Compound	Space group	Case	Theory	Result	measured
Al7 Cu6 Pd1 Se14	P-4m2	-	DFT-PBEsol	cell volume per atom 21.4 Å³ per atom	-
Pt4 Sb4 Ti3	I-42m	-	DFT-HSE06	calculated Eg (direct) 1.71 eV	-
Li5BiO	P212121	-	DFT-r2SCAN	cell volume per atom 15.6 Å³ per atom	-
PtGe3	R-3m	-	DFT-r2SCAN	net spin moment 0.00 μB/atom	-
AuBe	Cmcm	-	DFT-r2SCAN	cell volume per atom 12.8 Å³ per atom	AuBe (P213): volume 12.71 Å³/atom (diffraction)
MgCo8Ru3	P-3m1	double counting: fixed, bands: pbesol, kelvin: 600	PBEsol+DMFT at 600 K with a fixed double counting, paramagnetic	gap in the paramagnetic DMFT spectral function 0.0 eV; mass enhancement m*/m from DFT+DMFT 1.90; γ_DMFT per f.u. 95.4 mJ/(mol K²); max. long-lived local moment mz (DMFT, PM phase) 0.70 μB; max. local √⟨m_z²⟩ (DMFT) 1.60 μB	-
Cu3 Ho1 O8 Pb2 Sr2	P4/mmm	-	DFT-r2SCAN	formation energy per atom -1.93 eV per atom	-
baddeleyite (ZrO2)	-	-	DFT-r2SCAN	bulk modulus B 190 GPa	bulk modulus 187 GPa (single crystal, average of single-crystal elastic constants from Brillouin scattering)
F2 O1 Pt1	P21/c	-	r2SCAN+rVV10	calculated bandgap 1.07 eV	-
MnCr2VTe6	P-31c	-	DFT-r2SCAN	formation energy per atom -0.50 eV per atom	-
LiMnO2	Pmmn	-	DFT-HSE06	formation energy per atom -2.05 eV per atom	formation enthalpy -839.4 kJ/mol (powder, 300 K)
Cu1 Fe1 Sn1	F-43m	-	DFT-r2SCAN	cell volume per atom 17.2 Å³ per atom	-
Sr2YBiSe5	P-1	-	DFT-r2SCAN	cell volume per atom 31.3 Å³ per atom	-
Cu2 Hg1 S2 Si1 Te2	C2	-	DFT-r2SCAN	cell volume per atom 23.3 Å³ per atom	-
Fe2 Mg1 Sr1	I4/mmm	-	DFT-r2SCAN	D_calc 4.16 g/cm³; E_hull (compound itself excluded from the hull) 759 meV per atom; atomization energy per atom 2.49 eV per atom; density of states at the Fermi energy 0.39 per eV per atom	-
Ag2SnTe3	P-3m1	-	DFT-HSE06	calculated bandgap 0.00 eV	Ag2SnTe3 (phase not stated): band gap 0.08 eV (thermal gap, transport)
AgGaTeI2	Cm	-	diffusion Monte Carlo on cohesion (with LDA's fixed nodes)	cohesive energy E_coh from diffusion quantum Monte Carlo 2.55 eV per atom	-
I1 S1 V1	C2/m	-	DFT-HSE06	calculated bandgap 0.98 eV	-
Ba3RhSe5	P21/m	-	DFT-r2SCAN	D_calc 5.37 g/cm³; E_hull (compound itself excluded from the hull) 48 meV per atom; atomization energy per atom 4.40 eV per atom; density of states at the Fermi energy 0.26 per eV per atom	-
ordered HfTe0.5Se0.5(20-21) surface	P-6m2	-	DFT-r2SCAN	specific surface energy 1.12 J/m²	-
C11 F6 K1 N1 Si1	Pm	-	DFT-HSE06	calculated bandgap 0.58 eV	-
TaOsC	P3	-	DFT-r2SCAN	D_calc 17.47 g/cm³; E_hull (compound itself excluded from the hull) 35 meV per atom; atomization energy per atom 8.32 eV per atom; density of states at the Fermi energy 0.41 per eV per atom	-
Ir3 Mn1	I4/mmm	-	DFT-r2SCAN	net spin moment 0.00 μB/atom	-
Bi1 Mn2 Sb1	Pnma	-	DFT-r2SCAN	r2SCAN saturation magnetization μ_0M_s 0.97 T	-